DFT results

Ti5Fe2GeC5 (P4/mmm, tetragonal) was studied in PBEsol, where its largest atomic magnetic moment equals 1.49 Bohr magnetons, its magnetisation μ0M equals 0.00 T, its absolute value of the spin polarization at EF equals 0.00 % and its ferromagnetic stabilization energy relative to the lowest competing magnetic order equals -45 meV per magnetic atom. SrCuO2 (P6/mmm, hexagonal) was studied in r²SCAN+U (remark: the magnetic order is undecided), where its largest atomic magnetic moment equals 0.55 Bohr magnetons, its magnetisation μ0M equals 0.00 T and its ferromagnetic stabilization energy relative to the lowest competing magnetic order equals -99.1 meV per magnetic atom. Within r2SCAN, CaCo2P2 (P4/nmm, tetragonal) (remark: the magnetic order is undecided) is found to have a largest atomic magnetic moment of 0.71 Bohr magnetons, a magnetisation μ0M of 0.00 T, an absolute value of the spin polarization at EF of 0.00 % and a ferromagnetic stabilization energy relative to the lowest competing magnetic order of 0.0 meV per magnetic atom. In the lab, CaCo2P2 (I4/mmm) shows an ordered moment of 0.32 μB (for Co, by neutron diffraction, on a powder). Ru2P2Se (P21/c, monoclinic) was studied in r²SCAN+rVV10, where its largest atomic magnetic moment equals 0.17 Bohr magnetons, its magnetisation μ0M equals 0.00 T and its ferromagnetic stabilization energy relative to the lowest competing magnetic order equals -3 meV per magnetic atom. Mg2ZrCr (P4/nmm, tetragonal) was studied in r2SCAN, where its largest atomic magnetic moment equals 2.76 Bohr magnetons, its magnetisation μ0M equals 0.00 T and its absolute value of the spin polarization at EF equals 0.00 %. Within r²SCAN+U, Na2SrNi2O6 (C2/c, monoclinic) is found to have a largest atomic magnetic moment of 1.95 Bohr magnetons and a magnetisation μ0M of 0.36 T. Fe2Ni2PdAs4 (P4/mmm) was studied in r²SCAN+rVV10 (remark: the magnetic order is undecided), where its largest atomic magnetic moment equals 2.69 Bohr magnetons, its magnetisation μ0M equals 0.45 T, its absolute value of the spin polarization at EF equals 12 % and its ferromagnetic stabilization energy relative to the lowest competing magnetic order equals 4 meV per magnetic atom. FeNi2Bi (Pmna, orthorhombic) was studied in r²SCAN+rVV10 (remark: the magnetic order is undecided), where its largest atomic magnetic moment equals 3.17 Bohr magnetons, its magnetisation μ0M equals 0.71 T, its absolute value of the spin polarization at EF equals 39 % and its ferromagnetic stabilization energy relative to the lowest competing magnetic order equals 0.0 meV per magnetic atom. Within r2SCAN, NaTiSi2O6 (C2/c, monoclinic) (remark: the magnetic order is undecided) is found to have a largest atomic magnetic moment of 0.69 Bohr magnetons, a magnetisation μ0M of 0.11 T and a ferromagnetic stabilization energy relative to the lowest competing magnetic order of 0.0 meV per magnetic atom. Mn4N3 (P4/mmm, tetragonal) was studied in r2SCAN, where its largest atomic magnetic moment equals 3.38 Bohr magnetons, its magnetisation μ0M equals 0.09 T, its absolute value of the spin polarization at EF equals 26 % and its ferromagnetic stabilization energy relative to the lowest competing magnetic order equals -211 meV per magnetic atom. Mo3O5 (P21/c) was studied in r²SCAN+U, where its largest atomic magnetic moment equals 1.64 Bohr magnetons and its ferromagnetic stabilization energy relative to the lowest competing magnetic order equals -134 meV per magnetic atom. Fe11CuAl22 (P4/mmm, tetragonal) was studied in r2SCAN, where its largest atomic magnetic moment equals 1.05 Bohr magnetons, its magnetisation μ0M equals 0.00 T, its absolute value of the spin polarization at EF equals 0.00 % and its ferromagnetic stabilization energy relative to the lowest competing magnetic order equals -18 meV per magnetic atom. Within r2SCAN, Ta4Fe4Ru4Al3Sn (P-43m, cubic) (remark: the magnetic order is undecided) is found to have a largest atomic magnetic moment of 1.65 Bohr magnetons, a magnetisation μ0M of 0.02 T, an absolute value of the spin polarization at EF of 27 % and a ferromagnetic stabilization energy relative to the lowest competing magnetic order of 4 meV per magnetic atom. Within r²SCAN+U+rVV10, MgCo2Si4O10F2 (P1, triclinic) (remark: the magnetic order is undecided) is found to have a largest atomic magnetic moment of 2.63 Bohr magnetons, a magnetisation μ0M of 0.31 T and a ferromagnetic stabilization energy relative to the lowest competing magnetic order of 0.0 meV per magnetic atom. V2Mn3Ge (P63/mmc, hexagonal) was studied in r2SCAN, where its largest atomic magnetic moment equals 2.77 Bohr magnetons, its magnetisation μ0M equals 0.51 T and its absolute value of the spin polarization at EF equals 21 %. Within r2SCAN, Ba3Cu2O5 (Immm, orthorhombic) is found to have a largest atomic magnetic moment of 0.44 Bohr magnetons, a magnetisation μ0M of 0.00 T and a ferromagnetic stabilization energy relative to the lowest competing magnetic order of -70 meV per magnetic atom. Fe2NiPdAl4 (P4/mmm) was studied in r²SCAN+rVV10, where its largest atomic magnetic moment equals 2.42 Bohr magnetons, its magnetisation μ0M equals 0.10 T, its absolute value of the spin polarization at EF equals 19 % and its ferromagnetic stabilization energy relative to the lowest competing magnetic order equals -114.5 meV per magnetic atom. CdFe2Te4 (I-4, tetragonal) was studied in r²SCAN+rVV10, where its largest atomic magnetic moment equals 3.41 Bohr magnetons, its magnetisation μ0M equals 0.00 T and its ferromagnetic stabilization energy relative to the lowest competing magnetic order equals -384 meV per magnetic atom. Within r²SCAN+rVV10, Cu2TiO3(SeO3) (P-1, triclinic) is found to have a largest atomic magnetic moment of 0.67 Bohr magnetons, a magnetisation μ0M of 0.00 T and a ferromagnetic stabilization energy relative to the lowest competing magnetic order of -3 meV per magnetic atom. Ti5As2 (P21/m, monoclinic) was studied in r²SCAN+rVV10, where its largest atomic magnetic moment equals 0.42 Bohr magnetons, its magnetisation μ0M equals 0.00 T and its absolute value of the spin polarization at EF equals 0.00 %. Within r²SCAN+rVV10, RuO(NO3)2 (P21/c, monoclinic) is found to have a largest atomic magnetic moment of 0.46 Bohr magnetons, a magnetisation μ0M of 0.00 T and a ferromagnetic stabilization energy relative to the lowest competing magnetic order of -35 meV per magnetic atom. CaFe4As12 (Im-3, cubic) was studied in r2SCAN, where its largest atomic magnetic moment equals 1.16 Bohr magnetons, its magnetisation μ0M equals 0.08 T, its absolute value of the spin polarization at EF equals 90 % and its ferromagnetic stabilization energy relative to the lowest competing magnetic order equals 7 meV per magnetic atom. NaOsSiO5 (C2/c, monoclinic) was studied in r2SCAN, where its largest atomic magnetic moment equals 1.11 Bohr magnetons, its magnetisation μ0M equals 0.00 T and its ferromagnetic stabilization energy relative to the lowest competing magnetic order equals -222 meV per magnetic atom. CoGaAl (Cc, monoclinic) was studied in r2SCAN, where its largest atomic magnetic moment equals 0.41 Bohr magnetons and its absolute value of the spin polarization at EF equals 0.00 %. Within r2SCAN, Zr2TaFe6 (P-3m1, trigonal) is found to have a largest atomic magnetic moment of 2.48 Bohr magnetons, a magnetisation μ0M of 1.00 T, an absolute value of the spin polarization at EF of 6 % and a ferromagnetic stabilization energy relative to the lowest competing magnetic order of 52 meV per magnetic atom. Within r2SCAN, MnGaB (P2/c) (remark: the magnetic order is undecided) is found to have a largest atomic magnetic moment of 2.49 Bohr magnetons, a magnetisation μ0M of 0.24 T, an absolute value of the spin polarization at EF of 20 % and a ferromagnetic stabilization energy relative to the lowest competing magnetic order of -1 meV per magnetic atom. Mn6Ga2Ge (C2/m) was studied in r2SCAN (remark: the magnetic order is undecided), where its largest atomic magnetic moment equals 3.85 Bohr magnetons, its magnetisation μ0M equals 0.00 T, its absolute value of the spin polarization at EF equals 0.00 % and its ferromagnetic stabilization energy relative to the lowest competing magnetic order equals -96 meV per magnetic atom. NbWMn6 (Cmme, orthorhombic) was studied in r2SCAN, where its largest atomic magnetic moment equals 3.90 Bohr magnetons, its magnetisation μ0M equals 0.00 T, its absolute value of the spin polarization at EF equals 0.00 % and its ferromagnetic stabilization energy relative to the lowest competing magnetic order equals -244 meV per magnetic atom. Nb3V2N6 (P63/mcm, hexagonal) was studied in r2SCAN, where its largest atomic magnetic moment equals 0.71 Bohr magnetons, its magnetisation μ0M equals 0.12 T, its absolute value of the spin polarization at EF equals 77 % and its ferromagnetic stabilization energy relative to the lowest competing magnetic order equals 17 meV per magnetic atom. YZrIrO6 (Pc, monoclinic) was studied in r2SCAN, where its largest atomic magnetic moment equals 0.68 Bohr magnetons, its magnetisation μ0M equals 0.00 T and its ferromagnetic stabilization energy relative to the lowest competing magnetic order equals -18 meV per magnetic atom. Within r²SCAN+rVV10, Nb2MoTe4 (Cm) (remark: the magnetic order is undecided) is found to have a largest atomic magnetic moment of 0.12 Bohr magnetons, a magnetisation μ0M of 0.01 T, an absolute value of the spin polarization at EF of 17 % and a ferromagnetic stabilization energy relative to the lowest competing magnetic order of 1 meV per magnetic atom. Cu3GeO5 (P2/m, monoclinic) was studied in r2SCAN, where its largest atomic magnetic moment equals 0.62 Bohr magnetons, its magnetisation μ0M equals 0.00 T and its ferromagnetic stabilization energy relative to the lowest competing magnetic order equals -42 meV per magnetic atom.